First-principles data

Q: What does PET-OMat-S+D3(BJ) (machine-learned potential) give for rhombohedral ordered CdSe₀.₅Te₀.₅ (space group R3m, No. 160) (biaxial ε∥ = +1.5%, (0001) plane)?
A: The volume is 32.1 Å³/atom.

Q: What does PET-OMat-S+D3(BJ) (machine-learned potential) give for trigonal Sc₃InGa₂N₆ (space group P3m1, No. 156) (biaxial ε∥ = -3.6%, (0001) plane)?
A: The volume is 10.3 Å³/atom.

Task: estimate the SevenNet-l3i5+D3(BJ) (machine-learned potential) result for InAlO3 (space group C2/m).
Answer: volume 12.0 Å³/atom

Task: estimate the PBE+D3(BJ) result for trigonal ordered In₀.₅Ga₀.₅S₀.₅Se₀.₅ (space group P3m1, No. 156).
Answer: volume 25.4 Å³/atom

Q: What does DFT-r2SCAN give for Mo5B2Si (space group I4/mcm) (+2.4% biaxial strain in the (001) plane)?
A: The volume is 12.9 Å³/atom.
As measured, unstrained Mo5B2Si (I4/mcm) has a volume of 12.47 Å³/atom (diffraction).

Q: What does DFT-PBEsol give for monoclinic ScYGaN₃ (space group Cm, No. 8)?
A: The volume is 13.9 Å³/atom.

Q: What does DFT (LDA) give for LaSc (space group P4/mmm) (+2% biaxial strain in the (001) plane)?
A: The volume is 27.7 Å³/atom.

Task: estimate the DFT-PBE result for Mo3Fe3AlGe (space group Pm).
Answer: volume 13.9 Å³/atom

Task: estimate the DFT-PBEsol result for AlVSe4 (space group I-4).
Answer: volume 25.1 Å³/atom

Task: estimate the DFT-PBE result for tetragonal ordered Hf₀.₂₅Zr₀.₇₅O₂ (space group P4̄m2, No. 115).
Answer: volume 11.5 Å³/atom

Q: What does MACE-MPA-0 (machine-learned potential) give for tetragonal B₂NP (space group P4̄m2, No. 115) (remark: doubtful: it relaxed to a cell whose proportions differ from the given one's by over 8%)?
A: The volume is 8.8 Å³/atom.

Q: What does DFT (LDA) give for orthorhombic Sc₂GaAl₂As₅ (space group Imm2, No. 44)?
A: The volume is 24.0 Å³/atom.

Q: What does rSCAN give for orthorhombic ordered Si₀.₅Ge₀.₅O₂ (space group Cmmm, No. 65)?
A: The volume is 8.6 Å³/atom.

Q: What does DFT-PBEsol give for Ga3AsSb2 (space group Imm2)?
A: The volume is 26.6 Å³/atom.

Task: estimate the DFT-PBEsol result for tetragonal Mn₂FeNi (space group P4/mmm, No. 123) (remark: doubtful).
Answer: volume 10.2 Å³/atom

Task: estimate the r2SCAN+rVV10 result for monoclinic CoPt₃GeSi₃ (space group Pm, No. 6) (biaxial ε∥ = +2%, (010) plane).
Answer: volume 14.6 Å³/atom

Task: estimate the GFN1-xTB (tight binding) result for alpha-GaN (ε_[0001] = -1%, uniaxial).
Answer: volume 12.9 Å³/atom
When unstrained GaN (P63mc) is measured, the volume is 11.52 Å³/atom (diffraction).

Q: What does MACE-MPA-0 (machine-learned potential) give for cubic Ag₃Mo (space group Fm3̄m, No. 225) (remark: not the ground state)?
A: The volume is 17.8 Å³/atom.

Q: What does PET-OMAD-S (machine-learned potential) give for beta-CuSe?
A: The volume is 19.0 Å³/atom.
When CuSe (P63/mmc) is measured, the volume is 19.31 Å³/atom (diffraction).

Task: estimate the PBE+D4 result for wurtzite AlN (space group P63mc).
Answer: volume 10.3 Å³/atom
As measured, AlN (P63mc) has a volume of 10.43 Å³/atom (diffraction).

Task: estimate the DFT-PBEsol result for tetragonal Zn₃SSe₂ (space group I4̄m2, No. 119).
Answer: volume 21.3 Å³/atom

Task: estimate the PET-MAD-S 1.6 (machine-learned potential) result for orthorhombic Mg₂ZnO₃ (space group Immm, No. 71).
Answer: volume 9.4 Å³/atom

Task: estimate the DFT-PBEsol result for tetragonal BaMnSb₂ (space group I4/mmm, No. 139).
Answer: volume 29.0 Å³/atom
As measured, BaMnSb2 (I4/mmm) has a volume of 31.22 Å³/atom (diffraction).

Task: estimate the DFT-PBE result for Ti2IrNiSi2 (space group P21/m).
Answer: volume 14.0 Å³/atom